First-principles data

At the HSE level, Sb2TeCl (R-3m) shows a theoretical smallest valence-to-conduction band separation at the same k-point of 0.15 eV and a theoretical band gap including spin-orbit coupling of 0.00 eV.
At the r²SCAN level, SrZnSbF (P4/nmm) shows a theoretical smallest valence-to-conduction band separation at the same k-point of 0.17 eV and a theoretical band gap including spin-orbit coupling of 0.00 eV.
According to HSE, PmCrWO₆ (P3̄1c) (remark: 4f levels left out) has a theoretical smallest valence-to-conduction band separation at the same k-point of 3.76 eV and a theoretical band gap including spin-orbit coupling of 3.53 eV.
At the HSE level, KAgTiTe₃ (P2₁/m) shows a theoretical smallest valence-to-conduction band separation at the same k-point of 0.52 eV, a theoretical band gap including spin-orbit coupling of 0.33 eV and a theoretical SOC-corrected minimum direct gap of 0.42 eV.
At the HSE level, Mn₇F₁₈ (P1̄) shows a theoretical smallest valence-to-conduction band separation at the same k-point of 0.74 eV.
At the r²SCAN level, K₂ZrGe₂O₇ (C2/c) shows a theoretical smallest valence-to-conduction band separation at the same k-point of 4.85 eV.
At the HSE level, NbO₂F (P2₁2₁2₁) shows a theoretical smallest valence-to-conduction band separation at the same k-point of 4.46 eV and a theoretical band gap including spin-orbit coupling of 4.34 eV. Experiment gives NbO2F (alloy, Pm-3m) a band gap of 3.29 eV (UV-vis diffuse reflectance).
At the HSE level, NaIn(IO3)4 (P21/c) shows a theoretical smallest valence-to-conduction band separation at the same k-point of 4.61 eV, a theoretical band gap including spin-orbit coupling of 4.45 eV and a theoretical SOC-corrected minimum direct gap of 4.56 eV.
At the r2SCAN+rVV10 level, Cs₂CdNp₂Se₆ (C2/m) shows a theoretical smallest valence-to-conduction band separation at the same k-point of 1.14 eV and a theoretical band gap including spin-orbit coupling of 1.04 eV.
According to HSE, LiSrAcS₃ (P2₁/m) has a theoretical smallest valence-to-conduction band separation at the same k-point of 2.79 eV, a theoretical band gap including spin-orbit coupling of 2.75 eV and a theoretical SOC-corrected minimum direct gap of 2.79 eV.
According to HSE, K2SBr6 (Fm-3m) has a theoretical smallest valence-to-conduction band separation at the same k-point of 2.29 eV and a theoretical band gap including spin-orbit coupling of 1.82 eV.
At the HSE level, C₁₀H₁₀AuCl₅N₂ (Ibam) shows a theoretical smallest valence-to-conduction band separation at the same k-point of 2.73 eV, a theoretical band gap including spin-orbit coupling of 2.76 eV and a theoretical SOC-corrected minimum direct gap of 2.77 eV.
According to r2SCAN+U, Ra₃MnSn₂O₉ (P3̄m1) has a theoretical smallest valence-to-conduction band separation at the same k-point of 1.01 eV and a theoretical band gap including spin-orbit coupling of 0.77 eV.
At the HSE level, Y2Be2FeSi2O10 (P21/c) shows a theoretical smallest valence-to-conduction band separation at the same k-point of 4.22 eV.
At the HSE level, AgMg₂AlS₄ (I4̄2m) shows a theoretical smallest valence-to-conduction band separation at the same k-point of 3.74 eV and a theoretical band gap including spin-orbit coupling of 3.52 eV.
At the HSE level, In₂NpBr₆ (P2₁/c) shows a theoretical smallest valence-to-conduction band separation at the same k-point of 2.00 eV.
At the HSE level, YPaN₂Te (I4mm) shows a theoretical smallest valence-to-conduction band separation at the same k-point of 2.19 eV, a theoretical band gap including spin-orbit coupling of 1.57 eV and a theoretical SOC-corrected minimum direct gap of 1.88 eV.
At the HSE level, KBaPdH₃ (P6₃/mmc) shows a theoretical smallest valence-to-conduction band separation at the same k-point of 2.80 eV and a theoretical band gap including spin-orbit coupling of 2.24 eV.
At the HSE level, NaTl2InBr4 (P2/m) shows a theoretical smallest valence-to-conduction band separation at the same k-point of 1.98 eV, a theoretical band gap including spin-orbit coupling of 1.78 eV and a theoretical SOC-corrected minimum direct gap of 1.84 eV.
At the HSE level, Rb₂KGaCl₆ (P3̄m1) shows a theoretical smallest valence-to-conduction band separation at the same k-point of 4.77 eV and a theoretical band gap including spin-orbit coupling of 4.77 eV.
At the HSE level, FrTl₅Cl₆ (C2/m) shows a theoretical smallest valence-to-conduction band separation at the same k-point of 3.74 eV, a theoretical band gap including spin-orbit coupling of 3.43 eV and a theoretical SOC-corrected minimum direct gap of 3.50 eV.
At the HSE level, Ba₃Sb₂O₈ (R3̄m) shows a theoretical smallest valence-to-conduction band separation at the same k-point of 4.67 eV, a theoretical band gap including spin-orbit coupling of 4.65 eV and a theoretical SOC-corrected minimum direct gap of 4.65 eV.
At the HSE level, CrRuP (Pnma) shows a theoretical smallest valence-to-conduction band separation at the same k-point of 0.50 eV.
At the HSE level, YCu₂ScTe₄ (P2/m) shows a theoretical smallest valence-to-conduction band separation at the same k-point of 1.15 eV, a theoretical band gap including spin-orbit coupling of 0.49 eV and a theoretical SOC-corrected minimum direct gap of 0.91 eV.